First-principles data

At the PBE level, tetragonal TaAs (tantalum arsenide) [I4_1md, No. 109] (+1.6% biaxial strain parallel to (001)) shows a theoretical band gap of 0.0 eV. At the PBEsol level, orthorhombic Sn2Cu3Ag3 [Pmm2, No. 25] ((100) biaxial strain, ε∥ = +1.5%, ε⊥ = 0) shows a theoretical band gap of 0.0 eV. At the HSE06+D3(BJ) level, tetragonal Al2NP [P-4m2, No. 115] shows a theoretical band gap of 0.0 eV. At the PBE level, orthorhombic AlGa3P2Sb2 [Pmm2, No. 25] shows a theoretical band gap of 0.2 eV. At the r2SCAN level, monoclinic Al6PAs5 [Cm, No. 8] shows a theoretical band gap of 1.8 eV. According to HSE06, Mg3ZnO4 [C2/c] has a theoretical band gap of 4.8 eV. According to GW (G₀W₀@PBEsol), Sr2TiSnO6 [P4mm] (+2.25% biaxial strain in the (001) plane) has a theoretical band gap of 4.9 eV. According to LDA, rhombohedral Hf2Si3C5 [R3m, No. 160] has a theoretical band gap of 0.7 eV. At the HSE06 level, In3Al3P5As [P3m1] shows a theoretical band gap of 1.6 eV. According to PBEsol+D3, monoclinic ZnCdMg2O4 [Pm, No. 6] (-2% biaxial strain parallel to (001)) has a theoretical band gap of 1.2 eV. At the HSE06@PBE level, tetragonal Sn3CdO4 [P4mm, No. 99] shows a theoretical band gap of 0.7 eV. According to HSE03, CuGaSn2O6 [Pmm2] (on the lattice of CuInSn2O6) has a theoretical band gap of 0.0 eV. According to PBEsol, Hf2CN [P4/mmm] (-1.6% biaxial strain in the (001) plane) has a theoretical band gap of 0.0 eV. Experiment gives TiZrBa2O6 (alloy, Pm-3m) a band gap of 3.3 eV (diffuse reflectance). According to LDA (VWN), cubic TiZrBa2O6 [Fm-3m, No. 225] has a theoretical band gap of 2.3 eV. According to optB88-vdW, trigonal Ti2HfN3 [P-3m1, No. 164] (-1.5% [0001] uniaxial strain) has a theoretical band gap of 0.0 eV. At the LDA level, orthorhombic Ni3Pd3FeMn [Pmmm, No. 47] (+1.6% [010] uniaxial strain) shows a theoretical band gap of 0.0 eV. As measured, GaSb (F-43m) has a band gap of 0.72 eV (zinc blende, 300 K, optical absorption). According to HSE06, zinc blende gallium antimonide [F-43m, No. 216] has a theoretical band gap of 0.3 eV. At the PBEsol level, a sheet of GeS2 shows a theoretical band gap of 1.4 eV. According to HSEsol, orthorhombic InSc3N4 [Cmmm, No. 65] (uniaxial ε_[001] = +2%, ε⊥ = 0) has a theoretical band gap of 1.8 eV. According to HSE06@PBE, PbZrO3 [I4/m] has a theoretical band gap of 3.5 eV. As measured, Ru3LaSi2 (phase not stated) has a band gap of 0 eV (a metal, no gap). At the PW91 level, hexagonal Ru3LaSi2 [P6/mmm, No. 191] (P6/mmm starting geometry) shows a theoretical band gap of 0.0 eV. According to rSCAN, Hf2Cr3CN4 [R-3m] has a theoretical band gap of 0.0 eV. At the HSE06 level, hexagonal TiS (titanium(II) sulfide) [P6_3/mmc, No. 194] shows a theoretical band gap of 0.0 eV. According to GW (G₀W₀@PBE), BaSrTiSnO6 [F-43m] has a theoretical band gap of 5.0 eV. At the HSE06@PBE level, monoclinic ZnCd3S2Se2 [Pm, No. 6] ((001) biaxial strain, ε∥ = +2.4%, ε⊥ = 0) shows a theoretical band gap of 1.7 eV. Experimentally, RuTe2 (Pa-3) has a band gap of 0.39 eV (single crystal, optical absorption). According to r2SCAN, RuTe2 [Pa-3] has a theoretical band gap of 0.3 eV. According to HSE06@PBE, rhombohedral BiKTe2 [R-3m, No. 166] ((0001) biaxial strain, ε∥ = +1.6%, ε⊥ = 0) has a theoretical band gap of 1.5 eV. At the HSE06@PBE level, hexagonal Ge3Si3N8 [P-6, No. 174] (+3% biaxial strain parallel to (0001)) shows a theoretical band gap of 4.0 eV. At the PBEsol level, Nb2Cd3As4 [P-43m] shows a theoretical band gap of 0.0 eV. In the lab, RuCePO (P4/nmm) at ambient pressure shows a band gap of 0 eV (a metal, no gap). At the LDA level, tetragonal RuCePO [P4/nmm, No. 129] (20 GPa) shows a theoretical band gap of 0.0 eV. According to HSE06@PBE, Suzuki phase MgLi6F8 (-1% biaxial strain parallel to (110)) has a theoretical band gap of 10.8 eV. At the PBEsol level, NaLaTi2O6 [P4/mmm] (+1.6% uniaxial strain along [110], other dimensions held) shows a theoretical band gap of 1.9 eV.